Calculations on YCoGa₅ (#123) (at 3 GPa) with DFT (PBE) yield a dilatation ΔV/V of -3.198 %.
With PET-OMAD-S (machine-learned potential), we obtain for PbHfO2S (P4/mmm) (at 3 GPa) a volume of 16.6 Å3/atom.
Calculations on Cu2TlTe2 (I4/mmm) (+1% biaxial strain in the (001) plane, other dimensions held) with DFT (LDA) yield a DOS near EF (about ±0.2 eV) of 0.359 states/eV per atom.
Calculations on Cs₃RbLi₂In₂Br₁₂ (#160) (keeping the Cs₃RbLi₂In₂Cl₁₂ lattice) with HSE06@PBE yield a calculated VBM–CBM gap of 3.51 eV.
Calculations on B3NPAs (P3m1) with DFT (PBEsol) yield a calculated direct band gap of 0.237 eV.
With GFN1-xTB (tight binding), we obtain for ordered WS₁.₇₅Se₀.₂₅ (#6) (-1% uniaxial strain parallel to [010]) a calculated VBM–CBM gap of 1.74 eV.
With PBE+D3, we obtain for SnSi₄C₂Ge₃ (#8) (+1% equibiaxial strain in (001)) a DOS near EF (about ±0.2 eV) of 0.051 states/eV per atom.
Calculations on o-HfO₂ (#29) (-3.6% equibiaxial strain in (001)) with DFT (PBE) yield an elastic strain energy of 44.91 meV atom⁻¹ and a ⟨σ∥⟩ (tension positive) of -18.18 GPa.
Calculations on PtAs (#194) with PET-OMat-S (machine-learned potential) yield a heat of formation of -0.24 eV/atom.
With DFT (PBEsol), we obtain for CuFeV2O7 (C2) (+2.4% biaxial strain in the (010) plane) a net magnetic moment μ of 0.45 μB per atom.
Calculations on La₂ScAlO₆ (#14) with DFT (PBEsol) yield a volume of 11.9 Å3/atom.
Calculations on C49 TiSi2 (Cmcm) with r²SCAN+rVV10 yield a DOS near EF (about ±0.2 eV) of 0.252 states/eV per atom.
Calculations on MnP-type CrP (Pnma) (-0.75% biaxial strain in the (001) plane) with DFT (LDA) yield a volume of 11.4 Å3/atom. Experimentally, unstrained CrP (Pnma) has a volume of 12.47 Å³/atom (diffraction).
With DFT (PBEsol), we obtain for Y₃Sc₂GaN₆ (#156) a lattice parameter along the a axis of 3.293 Å, a c-axis length of 15.87 Å, a density of 5.685 g/cm3, a nearest-neighbor distance averaged over all atoms of 2.300 Å, a min. N–1NN distance of 2.214 Å and a largest N–ligand distance in the first coordination shell of 2.391 Å.
With PET-OMat-S (machine-learned potential), we obtain for Mg14WGa (Amm2) a volume of 20.9 Å3/atom.
With hybrid DFT (HSE06), we obtain for RbLuSe2 (R-3m) (+1.5% uniaxial strain along [0001]) a calculated VBM–CBM gap of 2.88 eV.